Mo3VS6Se2 in P-6m2, Bi substituting for Mo (site 2 of 2), 1 in 9 by rVV10 (remark: doubtful: the moment doesn't fit the electron count, so bands are partly filled on this k-mesh) => density of states within about 0.4 eV of the Fermi energy 0.214 states/eV per atom, spin polarization ratio near the Fermi energy -11.62 %, net spin magnetisation per cell 2.891 μ_B, largest local magnetic moment (spin contribution) 0.931 μ_B
CrPt5P in P4/mmm, neutral Cr-on-Pt antisite (12-fold site), 28-atom cell, from the pure elements by SevenNet-l3i5 (machine-learned potential) => formation energy E_f 0.31 eV
NiCu5Al2 in P4/mmm, neutral Al vacancy (next to 8 Cu and 4 Ni), 32-atom cell, from the pure elements by PET-OMat-S (machine-learned potential) => formation energy E_f 2.59 eV
cubic BNbO₄ in F4̄3m by r2SCAN => V/N 18.3 A^3/atom; vs experimental value: BNbO4 (I41/amd): volume = 8.81 Å³/atom (diffraction)
rhombohedral AgAl₄Ge₂La in R3̄m by PBEsol => elastic tensor component C33 143.5 GPa, elastic tensor component C44 40.19 GPa, Voigt-Reuss-Hill Poisson ratio ν_VRH 0.278, vL (polycrystal) 5.237 km/s, transverse wave speed cT in a polycrystalline solid 2.905 km/s, θD from elastic constants 351.8 K
Hf3Rh4Pt in P4/mmm by PBEsol => calculated bandgap energy 0.00 eV
triclinic ordered HgS₀.₁Se₀.₁Te₀.₈ in P1, P at the Te position (site 7 of 8), 1 out of 16 by r2SCAN+D4 (remark: doubtful: it includes the strain energy of another functional's geometry) => substitutional energy 0.95 eV
Fe2PtNi in I-4m2 by TM => total magnetic moment per atom 1.68 Bohr magnetons per atom
monoclinic CoNi₃Pt₄Si₈ in Pm, neutral Pt vacancy defect (site 1 of 4), supercell of 32 atoms by r2SCAN => avg. 1NN radial relaxation around the defect (+ outward, − inward) -0.110 Å, maximum atomic displacement in the host lattice 0.283 Å
TeZn by HSE06 => calculated maximum gap around the Fermi energy 2.220 eV, calculated E_LUMO − E_HOMO 2.220 eV; vs experimental value: band gap = 2.3 eV (zincblende)
trigonal ordered In₀.₇₅Al₀.₂₅As₀.₂₅Sb₀.₇₅ in P3m1, Zn at the Al position, 1 out of 4 by LDA (remark: doubtful: it includes the strain energy of another functional's geometry) => substitutional energy 0.47 eV
orthorhombic GeMgN₂, P at the N position (site 2 of 2), 1 out of 16 by MACE-MPA-0 (machine-learned potential) => substitutional energy 1.86 eV